Simulation summary

Zn3SiO5 [C2]; r²SCAN; formation enthalpy -1.98 eV atom⁻¹
Be2SnF6 [Cmmm]; r²SCAN+rVV10; magnetic moment per atom 0.00 μ_B/atom
Ag2NaSb [Cmcm]; GGA-PBEsol; lowest principal resistivity ρ_min at room temperature (phonon scattering only) 22.04 μΩ-cm; electrical resistivity anisotropy ratio (max/min) 9.71; electron-phonon resistivity at 77 K in the Ziman approximation 7.70 μΩ-cm; relative temperature coefficient of the electron-phonon resistivity, d(ln ρ)/dT, at room temperature 0.34 % per K; Drude scattering time τ at room temperature 8.4 fs; DFT-PBEsol intraband plasma frequency 4.15 eV
defect stannite Ga2ZnSe4; HSE06; theoretical direct gap Eg^dir 2.09 eV; vs observed: band gap = 2.32 eV (defective stannite, single crystal, 298 K, optical absorption)
CaNaSbF6 [P3]; r²SCAN; ρ 4.29 g/cm3; cohesive energy 4.39 eV atom⁻¹
Y4C4I3Br [Cm]; r²SCAN+rVV10, from the Fermi surface; directionally averaged Drude plasma energy 3.14 eV
CdNaF3 [R3c]; HSE06; theoretical direct gap Eg^dir 5.59 eV
NbBO4 [I41/a]; r²SCAN; ε∞ (r2SCAN) 6.08
InNaI4 [Pmn21]; r²SCAN+rVV10; average volume per atom 41.8 Å³/atom; vs observed: InNaI4 (P21/c): volume = 42.34 Å³/atom (diffraction)
TlLaCd3Se5 [P3m1]; r²SCAN+rVV10; highest hole effective mass in any crystal direction 2.41 m₀; separation ΔE between the top valence band and the next lower band at the hole band edge 0.38 eV; smallest vertical gap to the next band up among states near the conduction band edge 0.49 eV; smallest energy separation to the next band among states near the valence band maximum 0.24 eV; energy separation between the CBM and the opposite-spin conduction band edge 0.00 eV; splitting between the spin-up and spin-down valence band maxima 0.00 eV
Cd2P3I [C2/c]; HSE06; formation enthalpy -0.31 eV atom⁻¹
MgZnO4H4 [P2/m]; r²SCAN+rVV10; formation enthalpy -1.60 eV atom⁻¹
TlCd4P3 [P4/mmm]; r²SCAN; ρ 6.34 g/cm3; energy above the convex hull of competing phases 94 meV per atom; cohesive energy 2.11 eV atom⁻¹
NaSbP2Se6 [P21/c]; r²SCAN+rVV10; formation enthalpy -0.40 eV atom⁻¹
KPb2Ta3O10 [P4/mmm]; r²SCAN; magnetic moment per atom 0.00 μ_B/atom
IrScPr2O6 [P21/c]; HSE06 (remark: 4f levels left out); theoretical direct gap Eg^dir 3.66 eV
ZnF2 [Pa-3]; r²SCAN; dω/dP of the highest-frequency Γ-point mode 4.78 cm⁻¹ per GPa; mode Grüneisen parameter γi for the highest zone-centre optical mode 1.41; pressure coefficient of the highest-frequency Raman mode 4.78 cm⁻¹ per GPa; min. mode Gruneisen parameter at Γ (wavenumbers over 50 cm⁻¹) -2.12; B (hydrostatic compression) 132 GPa; highest zone-centre vibrational wavenumber excluding the longitudinal-optical (LO) shift 447 cm-1; vs observed: ZnF2 (rutile, P42/mnm): highest zone-centre phonon = 522 cm⁻¹ (B2g Raman)
SnZnAg2S4 [I-4]; r²SCAN; ρ 4.77 g/cm3; energy above the convex hull of competing phases -18 meV per atom; vs observed: density = 4.822 g/cm³ (pirquitasite, X-ray density, natural mineral)
Ti2O [Pnnm]; r²SCAN; magnetic moment per atom 0.00 μ_B/atom
CuMoTi5Ge [Pmm2]; GGA-PBEsol; formation enthalpy -0.27 eV atom⁻¹
Co2Mg3Ge3 [Cmcm]; r²SCAN, from the Fermi surface; directionally averaged Drude plasma energy 3.35 eV
Hg2P2Se6 [P-1]; rev-vdW-DF2; average volume per atom 25.7 Å³/atom; vs observed: Hg2P2Se6 (C2/c): volume = 25.06 Å³/atom (diffraction)
NiSi5P4 [I-4]; r²SCAN; ρ 3.00 g/cm3; energy above the convex hull of competing phases 13 meV per atom; cohesive energy 4.39 eV atom⁻¹
AuCuTe [Cmcm], element: Te; a learned potential, harmonic, on a structure that the potential relaxed and DFT didn't; frequency of the softest zone-centre optic mode with a machine-learning interatomic potential (negative when imaginary) 32 cm-1; highest zone-centre mode wavenumber from an ML force field neglecting LO/TO splitting 213 cm-1; MLIP-predicted frequency of the softest cell-doubling mode (negative for an unstable mode) -11 cm-1; largest imaginary phonon frequency from a machine-learning potential (given as negative, 0 if none) -11 cm-1; highest phonon frequency from a machine-learned interatomic potential 223 cm-1